First-principles data

At the r2SCAN+rVV10 level, RhTa13O34 in P-1, no. 2 shows a formation energy from the elements of -3.01 eV atom⁻¹.

At the r2SCAN+rVV10 level, SiO(SO3) in P21/c, no. 14 shows a formation energy from the elements of -1.98 eV atom⁻¹.

According to HSE06, YAgO2 in P2/c, no. 13 has a formation energy from the elements of -2.31 eV atom⁻¹.

At the r2SCAN level, Li2CuAs in P63/mmc, no. 194 shows a formation energy from the elements of -0.59 eV atom⁻¹.

At the r2SCAN+rVV10 level, LuSc5Au6Sb8 in I-4 shows a formation energy from the elements of -0.71 eV atom⁻¹.

At the r2SCAN+U level, γ-WO3 shows a formation energy from the elements of -2.20 eV atom⁻¹. In the lab, WO3 (P21/c) shows a formation enthalpy of -842.9 kJ/mol.

At the r2SCAN+rVV10 level, Cs2W3Mo3Te6 in P-6, no. 174 shows a formation energy from the elements of -0.51 eV atom⁻¹.

According to r2SCAN+U, Tl2V3O7 in C2/m, no. 12 has a formation energy from the elements of -2.10 eV atom⁻¹.

According to r2SCAN+U, Ni2Ge3O8 in R-3m, no. 166 has a formation energy from the elements of -1.64 eV atom⁻¹.

At the r2SCAN level, Hf2O(SO4)3 in R-3c, no. 167 shows a formation energy from the elements of -2.19 eV atom⁻¹.

At the r2SCAN level, Fe3Co2Ga3 in Cmmm, no. 65 shows a formation energy from the elements of -0.08 eV atom⁻¹.

At the PBEsol level, Ir2GaGe in Pmn21, no. 31 shows a formation energy from the elements of -0.27 eV atom⁻¹.